{"compound": "PbU2O4F4", "space_group": "C2/m", "method": "r²SCAN+rVV10", "largest site-resolved magnetic moment [μ_B]": 0.89, "volume magnetization μ_0M [T]": 0.00, "energy advantage of parallel spin alignment over the best alternative arrangement [meV per magnetic atom]": -9}
{"compound": "Fe₂Sr₃SiO₈", "space_group": "Pmc2₁", "method": "r²SCAN+U", "largest site-resolved magnetic moment [μ_B]": 3.77, "volume magnetization μ_0M [T]": 0.00, "energy advantage of parallel spin alignment over the best alternative arrangement [meV per magnetic atom]": -308}
{"compound": "Co2MnGe", "space_group": "Fm-3m", "lab value": "ordered moment 3.25 μB (for Mn, XMCD), saturation magnetisation 1.259 T (L21)", "method": "r2SCAN", "largest site-resolved magnetic moment [μ_B]": 3.17, "volume magnetization μ_0M [T]": 1.27, "abs(P(E_F)) [%]": 80, "energy advantage of parallel spin alignment over the best alternative arrangement [meV per magnetic atom]": 150}
{"compound": "YCr2Ge2", "space_group": "I4/mmm", "method": "r2SCAN", "largest site-resolved magnetic moment [μ_B]": 3.11, "volume magnetization μ_0M [T]": 0.00, "abs(P(E_F)) [%]": 0.0, "energy advantage of parallel spin alignment over the best alternative arrangement [meV per magnetic atom]": -297}
{"compound": "Ag₂Cs₃O₄", "space_group": "Cmcm", "method": "r²SCAN+rVV10", "largest site-resolved magnetic moment [μ_B]": 0.37, "volume magnetization μ_0M [T]": 0.00, "energy advantage of parallel spin alignment over the best alternative arrangement [meV per magnetic atom]": -12}
{"compound": "ReZrBa₂O₆", "space_group": "I4/mcm", "method": "r2SCAN", "largest site-resolved magnetic moment [μ_B]": 1.25, "volume magnetization μ_0M [T]": 0.00, "energy advantage of parallel spin alignment over the best alternative arrangement [meV per magnetic atom]": -396}
{"compound": "K4MnMo3O12", "space_group": "P1", "method": "r²SCAN+U", "largest site-resolved magnetic moment [μ_B]": 4.27, "volume magnetization μ_0M [T]": 0.00, "energy advantage of parallel spin alignment over the best alternative arrangement [meV per magnetic atom]": -12}
{"compound": "TlCrS2", "space_group": "R3m", "lab value": "TlCrS2 (phase not stated): saturation moment per atom 0.497 μB (powder, 3 K)", "method": "r²SCAN+rVV10", "largest site-resolved magnetic moment [μ_B]": 2.80, "volume magnetization μ_0M [T]": 0.43, "energy advantage of parallel spin alignment over the best alternative arrangement [meV per magnetic atom]": 1}